First-principles data

Crystal & Symmetry & System & Theory & Remark & Result & experimental value \\
\hline
Cr$_5$Ga$_2$C$_3$ & R$\bar{3}$m & - & r2SCAN & - & heat of formation 0.04 eV atom⁻¹ & - \\
ZnNi$_3$S$_4$ & P$\bar{4}$3m & - & LDA & - & volume per atom 15.0 Å³/atom & - \\
Sc$_2$V$_2$SiGe & I4mm & - & PET-OMat-S (machine-learned potential) & - & min. optical phonon freq. at Γ (imag. as negative) 141.6 cm⁻¹ & - \\
TiPt$_2$Al$_4$ & R$\bar{3}$m & under biaxial strain of +1.5% in the (11$\bar{2}$0) plane & r2SCAN & - & net magnetization 0.13 μB per atom & - \\
MgSn$_2$Bi$_2$ & Cmc2$_1$ & - & PET-MAD-S 1.6 (machine-learned potential) & doubtful & K$_0$ 45 GPa & - \\
Cu$_2$HgSnS$_3$Se & Cm & - & HSE06 & - & theoretical E$_g$ (direct) 0.669 eV & - \\
MgHfTiAg & P4mm & - & HSE06 & doubtful: it includes the strain energy of another functional's geometry & heat of formation -0.06 eV atom⁻¹ & - \\
Fe$_3$Sn$_2$ & R$\bar{3}$m & 6 GPa & PBEsol+DMFT & - & theoretical E$_{gap}$ 0.00 eV & - \\
MgAg2F8 & I422 & - & PET-MAD-S 1.6 (machine-learned potential) & - & heat of formation -1.86 eV atom⁻¹ & - \\
C$_{22}$H$_{14}$N$_2$ & P2$_1$/c & 1.5 GPa & r²SCAN+D3(BJ)-ATM & - & theoretical E$_g$ (direct) 2.200 eV & - \\
Y$_2$NiZn$_3$ & Pmm2 & - & PBEsol & - & density of states N(E) averaged over approximately E$_F$ ± 0.2 eV 0.806 states/eV per atom & - \\
HgSnSeTe & P6$_3$mc & 1.5 GPa & r²SCAN+rVV10 & - & a-axis length 4.188 angstrom; c-axis lattice parameter 16.47 angstrom; crystallographic density D$_x$ 6.981 g/cm³; average distance from each atom to its closest neighbor 2.729 angstrom; smallest first-neighbour distance of mercury 2.613 angstrom; d$_{max}$ from Hg to its first coordination shell 2.790 angstrom & - \\
Rb$_2$NaTa$_3$O$_9$ & P$\bar{3}$m1 & keeping the K$_2$NaTa$_3$O$_9$ lattice & r2SCAN & - & theoretical E$_{gap}$ 2.31 eV & - \\
MnFeZrGe2 & I-4m2 & +1% biaxial strain in the (110) plane & r2SCAN & - & net magnetization 1.03 μB per atom & - \\
Pd$_3$TaTeSe$_7$ & Pm & - & r²SCAN+D3(BJ) & - & heat of formation -0.44 eV atom⁻¹ & - \\
Cu3TaSe4 & I-42m & - & r2SCAN & - & theoretical E$_{gap}$ 0.56 eV & Cu3TaSe4 (P-43m): band gap 2.43 eV (powder, optical absorption) \\